{"formula": "antifluorite potassium oxide", "xc": "GGA-PBEsol", "volume per atom [Å³ per atom]": 21.3, "measured": "volume = 22.22 Å³/atom (diffraction)"}
{"formula": "BeMgGe2As4", "sg": "I-42m, tetragonal", "xc": "BEEF-vdW", "volume per atom [Å³ per atom]": 23.1}
{"formula": "A-type yttrium oxide", "sg": "P-3m1, trigonal", "xc": "HSE12", "volume per atom [Å³ per atom]": 13.4, "measured": "Y2O3 (Ia-3): volume = 14.87 Å³/atom (diffraction)"}
{"formula": "Ti4Nb7Mo", "sg": "I4/mmm, tetragonal", "xc": "BEEF-vdW", "volume per atom [Å³ per atom]": 17.5}
{"formula": "BaSr7Si16", "sg": "Pm, monoclinic", "xc": "r²SCAN", "volume per atom [Å³ per atom]": 26.4}
{"formula": "WTi2VC4", "sg": "R3m", "xc": "GGA-PBEsol", "volume per atom [Å³ per atom]": 9.7}
{"formula": "Mg2Cu3S4Te", "sg": "R3m, rhombohedral", "case": "-1.5% [0001] uniaxial strain", "xc": "r²SCAN", "volume per atom [Å³ per atom]": 20.8}
{"formula": "ScAlN2", "sg": "P4/mmm", "case": "at 1.5 GPa", "xc": "SCAN", "volume per atom [Å³ per atom]": 10.0}